First-principles data

According to LDA, In2BPAs2 [I-4m2, No. 119] has a volume of 21 Å³/atom. At the PBE level, wurtzite SiC ((10-10) biaxial strain, ε = -0.5%) shows an energy relative to the unstrained cell of 1.127 meV/atom and a mean in-plane stress, positive in tension of -2.740 GPa. According to LDA (VWN), hexagonal close-packed Re (8 GPa) has a density of states within about 0.2 eV of the Fermi level of 0.835 states/eV per atom and a mean Fermi velocity of 5.734 10⁵ m/s. At the PBEsol level, HfWSi [P3m1, No. 156] shows a lowest optical phonon at the zone centre (negative if imaginary) of 110.3 cm⁻¹. At the PBEsol level, MoCu2Al [F-43m, No. 216] shows a lowest optical phonon at the zone centre (negative if imaginary) of 171.0 cm⁻¹. According to AM05, SnZnO2 [I-42d] (remark: doubtful: it includes the strain energy of another functional's geometry) has a formation energy of -1.1 eV/atom. At the LDA level, graphite (C) [P63/mmc, No. 194] ((0001) biaxial strain, ε = +1%) shows an energy relative to the unstrained cell of 6.832 meV/atom and a mean in-plane stress, positive in tension of 12.33 GPa. At the LDA level, collapsed tetragonal CaFe2As2 [I4/mmm, No. 139] shows a density of states within about 0.2 eV of the Fermi level of 0.470 states/eV per atom. According to PBEsol, NaLiH2 [P4/mmm] has a shear modulus (Hill average) of 27.27 GPa, a Young's modulus (Hill average) of 62.28 GPa, a highest zone-centre vibration of the computed cell of 1012 cm⁻¹, an energy of mixing from LiH and NaH in the Fm-3m structure of 65.22 meV/atom, a Poisson's ratio (Hill average) of 0.142 and a longitudinal speed of sound in a polycrystal of 7.394 km/s. At the HSE06@PBE level, strontiofluorite (SrF2) ((001) biaxial strain, ε = -1.2%) shows a calculated band gap of 9.1 eV. According to PBEsol, Ru2Ti3 [I4/mmm, No. 139] has an elastic constant C33 of 340.6 GPa, an elastic constant C44 of 91.27 GPa, a Drude plasma energy (mean over directions) of 3.954 eV, a Drude plasma energy (in the basal plane) of 4.657 eV, a Drude plasma energy (along c) of 1.882 eV and a resistivity times mean free path, ρλ (mean over directions) of 14.21 10⁻¹⁶ Ω m². At the PBEsol level, YGaN2 [P-4m2, No. 115] shows a static dielectric constant of 13. According to PBEsol, CaCd2Sb2 [P-3m1, No. 164] has a volume of 28 Å³/atom. In experiments on it, the volume is 28.44 Å³/atom (diffraction). At the r2SCAN level, Be [P63/mmc] (+2.4% uniaxial strain along [0001]) shows a resistivity times mean free path, ρλ (along c) of 29.30 10⁻¹⁶ Ω m² and a uniaxial stress, positive in tension of 9.180 GPa. At the vdW-DF level, Ga2AlP2Sb [Cm, No. 8] (lattice parameters set to Ga2AlP2As values) shows a calculated band gap of 0.9 eV. According to LDA, HfTi2N3 [I4/mmm] has a volume of 10 Å³/atom. According to r2SCAN, TaVN [P3m1, No. 156] has a bulk modulus of 267 GPa. According to PET-OMAD-S (machine-learned potential), ScAl2N3 [I-4m2, No. 119] has a shear modulus (Hill average) of 71.08 GPa, a Young's modulus (Hill average) of 187.8 GPa, an elastic constant C11 of 318.0 GPa, an elastic constant C12 of 66.87 GPa, an elastic constant C13 of 144.2 GPa and an elastic constant C33 of 229.9 GPa. At the PET-OMAD-S (machine-learned potential) level, matlockite (PbFCl) [P4/nmm] shows a bulk modulus of 54 GPa. According to PBEsol, CdTe (-1.5% uniaxial strain parallel to [001]) has a mean electron effective mass of 0.05 m_e. In the lab, unstrained CdTe (cubic, F-43m) shows an electron mass of 0.096 m_e. According to PBEsol, CaZn2P2 [P-3m1, No. 164] (-3% uniaxial strain parallel to [0001]) has a mean transverse strain of 0.582 %. At the TASK level, BeTe [F-43m, No. 216] (-0.5% uniaxial strain parallel to [111]) shows a hole mass (harmonic mean over directions) of 0.285 m_e. At the LDA level, GaBAsSb [R3m, No. 160] ((0001) biaxial strain, ε = +1.6%) shows a volume of 20 Å³/atom. At the PET-MAD-S 1.6 (machine-learned potential) level, LaRh3B2 [P6/mmm, No. 191] shows a formation energy of -0.7 eV/atom. According to PBEsol, ScYAlN3 [P3m1, No. 156] has a lowest optical phonon at the zone centre (negative if imaginary) of 147.4 cm⁻¹. At the PBEsol level, wurtzite ZnO [P63mc] (at 4 GPa) shows a mean electron effective mass of 0.14 m_e. Experiment gives ZnO (wurtzite, P63mc) at ambient pressure an electron mass of 0.24 m_e. According to r2SCAN, tetragonal PtS has a lattice constant a of 3.496 Å, a lattice constant c of 6.111 Å, a density of 10.10 g/cm³, a mean distance to the nearest neighbour of 2.322 Å, a shortest distance from Pt to its first shell of neighbours of 2.322 Å and a longest distance from Pt to its first shell of neighbours of 2.322 Å. In experiments on it, a = 3.469, c = 6.109 Å (tetragonal, B17) and the density is 10.04 g/cm³ (300 K). At the r2SCAN level, CaCuSe2 [P4/mmm, No. 123] shows a volume of 23 Å³/atom. At the LDA level, VNbN2 [P-6m2, No. 187] shows a volume of 9 Å³/atom. At the WC level, CaMg2As2 [P-3m1, No. 164] (lattice parameters set to CaMg2Sb2 values) shows a mean electron effective mass of 0.07 m_e. At the PBEsol level, TiTa2Ru3 [P4/mmm] shows a resistivity times mean free path, ρλ (in the basal plane) of 8.568 10⁻¹⁶ Ω m², a resistivity times mean free path, ρλ (along c) of 6.103 10⁻¹⁶ Ω m², a Poisson's ratio (Hill average) of 0.344, a longitudinal speed of sound in a polycrystal of 5.377 km/s, a transverse speed of sound in a polycrystal of 2.623 km/s and an elastic Debye temperature of 355.7 K. At the PBEsol level, Nb2CN [P4/mmm, No. 123] shows a density of 8.175 g/cm³, a mean distance to the nearest neighbour of 2.206 Å, a lattice constant a of 3.119 Å, a lattice constant c of 4.422 Å and a mean distance from the Nb site to its 6 nearest neighbours of 2.207 Å.